{"compound": "LiFeF6", "space_group": "P312, No. 149", "system": "in the LiRuF6 lattice", "method": "PBEsol+U", "remark": "without LO-TO splitting", "highest-frequency Γ mode without LO–TO splitting [cm⁻¹]": 662}
{"compound": "CaCdCu", "space_group": "P4/nmm, No. 129", "method": "r²SCAN", "atomic volume [A^3/atom]": 22.9}
{"compound": "2H-Ag", "system": "(11-20)-plane biaxial strain: +2%, cell clamped out of plane", "method": "GGA-PBEsol", "near-Fermi-level density of states (DOS, window half-width ≈ 0.2 eV) [states/eV per atom]": 0.285, "average band velocity magnitude at EF [10⁵ m/s]": 13.40, "ΔE vs. the undeformed cell [meV/atom]": 10.35, "mean biaxial stress (tension positive) [GPa]": 4.737}
{"compound": "α-GeTe", "space_group": "R3m", "system": "+1% uniaxial strain along [1-100]", "lab value": "unstrained GeTe (Fm-3m): volume = 27.16 Å³/atom (diffraction)", "method": "HSE", "atomic volume [A^3/atom]": 27.7}
{"compound": "TaRuIrRh", "space_group": "Pmmm, No. 47", "method": "GGA-PBEsol", "remark": "without LO-TO splitting", "highest-frequency Γ mode without LO–TO splitting [cm⁻¹]": 211}
{"compound": "NiAs-type IrSn", "space_group": "P63/mmc, No. 194", "lab value": "volume = 19.05 Å³/atom (diffraction)", "method": "AM05", "atomic volume [A^3/atom]": 19.1}
{"compound": "Al3P2As", "space_group": "Imm2", "method": "r²SCAN", "hole conductivity effective mass (directional harmonic mean) [m0]": 0.368, "polycrystalline shear modulus in the Voigt-Reuss-Hill approximation [GPa]": 49.88, "Hill Young's modulus EH [GPa]": 125.4, "ν (Hill average)": 0.257, "Vickers hardness HV from an empirical formula [GPa]": 7.532}
{"compound": "TaPd2", "space_group": "Immm, No. 71", "system": "(100)-plane biaxial strain: -2.25%, cell clamped out of plane", "method": "GGA-PBEsol", "near-Fermi-level density of states (DOS, window half-width ≈ 0.2 eV) [states/eV per atom]": 0.553, "average band velocity magnitude at EF [10⁵ m/s]": 5.348, "ΔE vs. the undeformed cell [meV/atom]": 28.16, "mean biaxial stress (tension positive) [GPa]": -13.94}
{"compound": "Ag5Zn", "space_group": "P-6m2, No. 187", "method": "r²SCAN", "electrical resistivity at 300 K [micro-ohm cm]": 3.7}
{"compound": "Ca4Ir2Pt2C3N", "space_group": "Fmmm, No. 69", "system": "in the Sr4Ir2Pt2C3N lattice", "method": "r²SCAN", "average nearest-neighbor distance ⟨dNN⟩ [angstrom]": 2.174, "mean distance between the calcium site and the 4 closest atoms [angstrom]": 2.770}
{"compound": "ZrAuAl", "space_group": "P63mc, No. 186", "system": "in the ZrAuGa lattice", "method": "GGA-PBEsol", "c-axis resistivity–mean free path product [10⁻¹⁶ Ω m²]": 36.89}
{"compound": "ScCu2Sn3", "space_group": "P6/mmm, No. 191", "method": "PET-OMat-S (machine-learned potential)", "heat of formation [eV/atom]": 0.10}